Q: What does Boltzmann equation in r²SCAN+rVV10 give for AgZnGaTe3 [I-42d, No. 122] (temperature: 300)?
A: The direction-averaged lattice thermal conductivity κ_L at 300 K from dispersion-corrected r2SCAN is 2.49 W/m-K, the lowest principal lattice thermal conductivity at 300 K from the phonon Boltzmann equation with r2SCAN force constants is 2.07 W/m-K, the ratio of maximum to minimum directional lattice thermal conductivity at 300 K from the Boltzmann transport equation with the r2SCAN functional is 1.31 and the average phonon broadening relative to mode frequency at 300 K from the BTE with the r2SCAN functional is 2.19 %.

Task: estimate the strained cells' levels (r²SCAN, without spin-orbit coupling) result for Zn3Al2Se6 [R3].
Answer: deformation potential E_def of the valence band 1.2 eV

Q: What does G0W0 from r²SCAN give for BaMgO2 [P3121, No. 152]?
A: The hole Fermi-surface complexity factor from one-shot GW is 1.9, the G₀W₀ quasiparticle hole mass in the direction of smallest mass is 4.77 m₀, the maximum directional hole effective mass (G₀W₀) is 10.49 m₀, the assured hole complexity factor (G0W0) is 1.9 and the assured hole density-of-states effective mass (G0W0) is 8.77 m₀.

Task: estimate the HSE06 result for CdZnTe2 [P-4m2, No. 115] (temperature: 300).
Answer: κ_L along the highest-κ_L direction (BTE, HSE06, 300 K) 6.77 W/m-K, directionally averaged lattice thermal conductivity κ_L of the isotopically pure crystal at 300 K from the HSE06 phonon BTE 6.62 W/m-K, four-phonon scattering fraction for heat-carrying phonons at 300 K (BTE, HSE06) 20.0 %, thermal-conductivity-weighted median phonon mean free path at 300 K from HSE06 BTE calculations 109.1 nm, a-axis lattice thermal conductivity at 300 K (BTE, HSE06) 6.77 W/m-K and b-axis lattice thermal conductivity at 300 K (HSE06, phonon BTE) 6.77 W/m-K
In experiments on Cd0.5Zn0.5Te (alloy, F-43m), the thermal conductivity is 2.473 W/(m K) (295 K, photopyroelectric diffusivity and effusivity).

Q: What does HSE06 give for orthorhombic LuAlO3?
A: The κ_L along the highest-κ_L direction (BTE, HSE06, 300 K) is 11.06 W/m-K.

Q: What does harmonic phonons in HSE06 (as a correction to r²SCAN's) give for CaLu2O4 [Pnma]?
A: The HSE06 rms displacement of O along one axis at 298 K is 0.083 Å and the O-projected mean phonon frequency ⟨ω⟩ from HSE06 is 393 cm-1.

Q: What does r2SCAN give for LiCuIn2Te4(101) [I-4, No. 82]?
A: The E_surf is 0.37 J/m2.

Task: estimate the r2SCAN result for ZnInAlTe4(101) [I-4, No. 82] (remark: may be polar).
Answer: E_surf 0.38 J/m2